RbKLiFeF6 (F-43m) by r2SCAN, at 300 K with vibrations => mean atomic volume at T = 300 K (r²SCAN, lattice vibrations included) 13.76 A^3/atom
ZnGeTeO6 (P312) by r2SCAN, at 300 K with vibrations => mean atomic volume at T = 300 K (r²SCAN, lattice vibrations included) 10.92 A^3/atom
spinel cadmium aluminum sulfide by r2SCAN, at 300 K with vibrations => mean atomic volume at T = 300 K (r²SCAN, lattice vibrations included) 19.71 A^3/atom [experiment: CdAl2S4 (I-4): volume = 22.82 Å³/atom (diffraction)]
Zn4Ta2O9 (P-3c1) by r2SCAN, at 300 K with vibrations => mean atomic volume at T = 300 K (r²SCAN, lattice vibrations included) 11.06 A^3/atom
hafnium germanate (I41/amd) by r2SCAN, at 300 K with vibrations => mean atomic volume at T = 300 K (r²SCAN, lattice vibrations included) 11.68 A^3/atom [experiment: HfGeO4 (I41/a): volume = 10.34 Å³/atom (diffraction)]
trilithium phosphide (Pm-3n) by r2SCAN+rVV10, at 300 K with vibrations => mean atomic volume at T = 300 K (r²SCAN, lattice vibrations included) 13.82 A^3/atom [experiment: Li3P (P63/mmc): volume = 14.63 Å³/atom (167 K, diffraction)]
ZrSnO4 (Pmmm) by r2SCAN, at 300 K with vibrations => mean atomic volume at T = 300 K (r²SCAN, lattice vibrations included) 12.59 A^3/atom
LaCuW2O8 (P-1) by r2SCAN, at 300 K with vibrations => mean atomic volume at T = 300 K (r²SCAN, lattice vibrations included) 13.71 A^3/atom [experiment: volume = 13.50 Å³/atom (diffraction)]